Calculated properties

Formula	Space group	Case	Theory	Atomic volume [Å^3/atom]	lab value
Ni3Bi2Se2	R-3m	-	r2SCAN+rVV10	18.6	Ni3Bi2Se2 (C2/m): volume = 19.37 Å³/atom (diffraction)
Ba2Pd2Ge	Fdd2	-	r²SCAN	26.3	-
Hf3SiN2	P63/mmc	-	PBEsol	13.4	-
W15MoRh48	Fmm2	-	r²SCAN	14.0	-
Mg2CdO3	P-3m1	-	r²SCAN	10.5	-
MgMo2O4	Fd-3m	-	r²SCAN	11.6	-
ScPt3	Amm2	no spin	r²SCAN	15.9	ScPt3 (Pm-3m): volume = 15.45 Å³/atom (diffraction)
Y2CuTe	Cmcm	-	r2SCAN+rVV10	25.2	-
HgCd4S5	R3m	-	r²SCAN	25.5	-
Fe5Co	P-3m1	-	r²SCAN	11.5	-
Sc3Mg3In2	P4/mmm	-	r2SCAN+rVV10	22.4	-
monazite-type CaSO4	P21/c	-	r²SCAN	11.9	CaSO4 (Cmcm): volume = 12.71 Å³/atom (diffraction)
Na3Os4O12	Im-3	-	r²SCAN	11.4	-
GdHg2	P6/mmm	-	r²SCAN	24.1	-
RhSb	Pnma	-	r2SCAN+rVV10	18.5	volume = 18.26 Å³/atom (diffraction)
LaMn4Si2	Cmmm	-	r²SCAN	17.8	-
HoPd2Al3	P6/mmm	-	r²SCAN	17.3	-
U2O5	Pbam	-	r²SCAN	15.9	U2O5 (Pnma): volume = 16.04 Å³/atom (diffraction)
Mo4O11	Pnma	-	HSE06	15.1	volume = 15.04 Å³/atom (diffraction)
CuIn3Sb2Te2	P-4m2	-	r2SCAN+rVV10	32.3	-
NaBeSb	P63/mmc	-	r²SCAN	23.1	volume = 23.10 Å³/atom (diffraction)
Cu2BeGeTe4	I-4	-	r2SCAN+rVV10	25.2	-
Zr4InC2	Cmcm	-	r²SCAN	17.4	-
MoCoGe	Pnma	-	r²SCAN	13.3	-
PrPd2Cu3	Imm2	-	r²SCAN	16.4	-
SbTe2	P-3m1	-	vdW-DF-cx	31.1	-
NaCu15Mo8O32	C2	-	r2SCANh	13.6	-
Ca2MnN3	Cmce	-	r²SCAN	13.5	-
Mg7NiTa16O48	Fmmm	-	HSE06	11.4	-
Ni2HTeO6	P1	-	r²SCAN	10.2	-
DyHf4Ru5	R-3m	-	r²SCAN	17.3	-
YNiCu	Pmma	-	r²SCAN	17.7	-